First-principles data

Compound	Space group	Case	Method	Remark	Result	expt.
Au4Ga3Pb3	P3m1	-	revTPSS	doubtful: it includes the strain energy of another functional's geometry	enthalpy of formation 0.0 eV atom⁻¹	-
MgCu2O3	Pmmn	[001], [010] shear strain component = +4.5%	LDA	-	average DOS within approximately ±0.4 eV of the Fermi level 0.390 states/eV per atom; energy relative to the unstrained structure 2.681 meV/atom; shearing stress (τ) 1.993 GPa	-
YFeIn5	P4/mmm	-	PBEsol+DMFT	not the ground state	largest lasting magnetic moment of any d shell in the paramagnetic regime 1.373 μ_B; maximum instantaneous local moment of a d shell 2.119 μ_B; quasiparticle mass renormalization 2.318	-
ordered RuIn0.2Al0.8	P4/mmm	-	r2SCAN	-	C33 315.7 GPa; C44 128.3 GPa; Poisson's ratio (Voigt–Reuss–Hill average) 0.285; isotropic aggregate V_P 6.369 km/s; v_t (polycrystal) 3.490 km/s; elastic-constant Debye temperature T_D 481.8 K	-
Cu2HfTe3	C2/m	-1.2% uniaxial deformation along [100]	PBEsol	-	atomic volume 24 Å^3/atom	unstrained Cu2HfTe3 (C2/m): volume 24.42 Å³/atom (diffraction)
BeCd3S4	P-43m	-	TPSSh	-	atomic volume 22 Å^3/atom	-
ordered CsLaTe0.5Se1.5	P3m1	(11-20)-plane biaxial strain: +1%	PBEsol	-	atomic volume 37 Å^3/atom	-
Bi6S2Se2Te5	C2/m	-	rev-vdW-DF2	-	harmonic mean of the directional hole effective masses 0.167 m₀	-